[SOGGA] Hg₄S₃Te in Pmn2₁: atomic volume = 27 Å³/atom
[LDA] zinc metavanadate (ZnV₂O₆) in Amm2, under 8 GPa: atomic volume = 13 Å³/atom; vs lab value: ZnV2O6 (C2) at ambient pressure: volume 11.07 Å³/atom (diffraction)